Computed values

We ran r²SCAN on S substituting for N (next to 1 Hf, 3 Ti and 2 Zr) in HfZr2Ti3N6 (Cm) (8.33% S) and found that its cell length a is 13.85 Å, its length of lattice vector b is 3.173 Å, its unit-cell parameter c is 6.323 Å, its mean dopant–neighbour distance over the 6 closest atoms is 2.428 Å and its change in average atomic volume is 4.585 %.
When Co<sub>3</sub>RuSi<sub>4</sub> (R3, #146) is calculated with GGA-PBEsol, the cell length a is 6.319 Å and the unit-cell parameter c is 7.795 Å.
We ran DFT-LDA on the Si<sub>Ga</sub> defect (site 2 of 2) in InGa<sub>2</sub>N<sub>3</sub> (P3m1, #156) (1 in 8) and found that its cell length a is 3.242 Å, its unit-cell parameter c is 8.093 Å, its mean dopant–neighbour distance over the 4 closest atoms is 1.799 Å and its change in average atomic volume is -0.905 %.
When HfVO4 (Pc) is calculated with GGA-PBE, the cell length a is 4.913 Å, the length of lattice vector b is 4.937 Å, the unit-cell parameter c is 5.354 Å, the mass density is 7.551 g cm⁻³, the average nearest-neighbor distance ⟨d<sub>NN</sub>⟩ is 1.911 Å and the conventional-cell β is 96.27 °.
When HfTiZr2O8 (C222) is calculated with GGA-PBEsol, the cell length a is 5.558 Å, the length of lattice vector b is 10.39 Å and the unit-cell parameter c is 5.565 Å.
When the W<sub>Hf</sub> defect (site 1 of 2) in ordered Hf<sub>0.8</sub>Zr<sub>0.2</sub>C (R-3m, #166) (25% W) is calculated with GGA-PBE, the cell length a is 3.250 Å, the unit-cell parameter c is 39.85 Å, the mean dopant–neighbour distance over the 6 closest atoms is 2.227 Å and the change in average atomic volume is -3.970 %.
When CrCTe (Pmn2<sub>1</sub>, #31) is calculated with GGA-PBE, the cell length a is 3.392 Å, the length of lattice vector b is 4.740 Å and the unit-cell parameter c is 5.795 Å.
When the Si<sub>Al</sub> defect (site 3 of 7) in Ti<sub>4</sub>NiAl<sub>11</sub> (P4mm, #99) (9.09% Si) is calculated with GGA-PBE, the cell length a is 3.867 Å, the unit-cell parameter c is 16.33 Å, the mean dopant–neighbour distance over the 12 closest atoms is 2.789 Å and the change in average atomic volume is -1.490 %.
We ran GGA-PBE on Zn<sub>2</sub>SnGeO<sub>6</sub> (R3, #146) and found that its cell length a is 5.215 Å and its unit-cell parameter c is 13.76 Å.
We ran GGA-PBEsol on BaTiO<sub>3</sub> (Pmm2, #25) (under +0.8% of biaxial strain in the (100) plane) and found that its cell length a is 3.934 Å, its length of lattice vector b is 3.987 Å and its unit-cell parameter c is 4.077 Å.
When a vanadium substitutional on Ti in TiTaSi<sub>4</sub> (F222, #22) (1 in 6) is calculated with GGA-PBE, the cell length a is 4.795 Å, the length of lattice vector b is 8.326 Å, the unit-cell parameter c is 8.616 Å, the mean dopant–neighbour distance over the 14 closest atoms is 2.833 Å and the change in average atomic volume is -0.679 %.
When the N<sub>O</sub> defect (3-fold site) in ferroelectric orthorhombic HfO<sub>2</sub> (1 in 16) is calculated with GGA-PBE, the cell length a is 5.291 Å, the length of lattice vector b is 5.082 Å, the unit-cell parameter c is 5.124 Å, the mean dopant–neighbour distance over the 3 closest atoms is 2.159 Å and the change in average atomic volume is 0.642 %.
We ran GGA-PBE on Sn<sub>2</sub>Ge<sub>3</sub>SiN<sub>8</sub> (C2, #5) and found that its cell length a is 9.988 Å, its length of lattice vector b is 6.957 Å and its unit-cell parameter c is 7.056 Å.
When the C<sub>P</sub> defect in B<sub>3</sub>P<sub>2</sub>N (Cmc2<sub>1</sub>, #36) (1 in 16) is calculated with GGA-PBEsol, the cell length a is 8.890 Å, the length of lattice vector b is 5.108 Å, the unit-cell parameter c is 4.881 Å, the mean dopant–neighbour distance over the 4 closest atoms is 1.705 Å and the change in average atomic volume is -2.136 %.
Experimentally, CsAsF6 (R-3) has a = 7.723 Å (single crystal, single-crystal X-ray diffraction). When CsAsF<sub>6</sub> (R-3, #148) is calculated with r²SCAN, the cell length a is 7.658 Å, the unit-cell parameter c is 7.877 Å, the mass density is 4.007 g cm⁻³, the average nearest-neighbor distance ⟨d<sub>NN</sub>⟩ is 1.916 Å and the mean nearest-neighbour (NN) distance of arsenic for a coordination number of 6 is 1.747 Å.
When Fe substituting for Cr in TiCrO4 (Cmmm) (1 in 4) is calculated with GGA-PBE, the cell length a is 6.422 Å, the length of lattice vector b is 6.465 Å, the unit-cell parameter c is 2.934 Å, the mean dopant–neighbour distance over the 6 closest atoms is 1.911 Å and the change in average atomic volume is -0.690 %.
When N substituting for O (4-fold site) in Sr2GaTaO6 (I4/m) (1 in 18) is calculated with r²SCAN, the cell length a is 5.567 Å, the unit-cell parameter c is 7.975 Å, the mean dopant–neighbour distance over the 2 closest atoms is 2.021 Å and the change in average atomic volume is 0.788 %.
We ran GGA-PBE on TaMoN2 (P-3m1) and found that its cell length a is 2.895 Å, its unit-cell parameter c is 5.790 Å, its mass density is 12.05 g cm⁻³, its average nearest-neighbor distance ⟨d<sub>NN</sub>⟩ is 2.208 Å and its shortest interatomic distance d<sub>min</sub> is 2.205 Å.
When Mg<sub>4</sub>SnGeSi<sub>2</sub>N<sub>8</sub> (P1, #1) is calculated with GGA-PBEsol, the cell length a is 5.161 Å, the length of lattice vector b is 5.494 Å and the unit-cell parameter c is 6.607 Å.
We ran GGA-PBE on Pd<sub>8</sub>SbI (P-4, #81) and found that its cell length a is 5.459 Å, its unit-cell parameter c is 5.938 Å, its mass density is 10.32 g cm⁻³, its average nearest-neighbor distance ⟨d<sub>NN</sub>⟩ is 2.609 Å and its mean nearest-neighbour (NN) distance of antimony for a coordination number of 8 is 2.603 Å.
Measurements on NiZn (P4/mmm) find a = 2.751, c = 3.211 Å (tetragonal). We ran GGA-PBE on L10 NiZn and found that its cell length a is 2.710 Å, its unit-cell parameter c is 3.279 Å, its mass density is 8.553 g cm⁻³, its average nearest-neighbor distance ⟨d<sub>NN</sub>⟩ is 2.522 Å and its shortest interatomic distance d<sub>min</sub> is 2.522 Å.
In experiments on NaCl (Fm-3m), a = 5.627 Å and the density is 2.17 g/cm³ (rock salt). When NaCl is calculated with GGA-PBE, the cell length a is 5.684 Å, the mass density is 2.114 g cm⁻³, the average nearest-neighbor distance ⟨d<sub>NN</sub>⟩ is 2.842 Å and the mean nearest-neighbour (NN) distance of chlorine for a coordination number of 6 is 2.842 Å.
When NiCuIn (P3m1, #156) is calculated with DFT-LDA, the cell length a is 4.212 Å, the unit-cell parameter c is 5.227 Å, the mass density is 9.806 g cm⁻³, the average nearest-neighbor distance ⟨d<sub>NN</sub>⟩ is 2.545 Å and the shortest interatomic distance d<sub>min</sub> is 2.506 Å.
We ran GGA-PBEsol on TiHfCN (R3m) and found that its cell length a is 3.126 Å, its unit-cell parameter c is 15.24 Å, its mass density is 9.745 g cm⁻³, its average nearest-neighbor distance ⟨d<sub>NN</sub>⟩ is 2.186 Å and its shortest interatomic distance d<sub>min</sub> is 2.159 Å.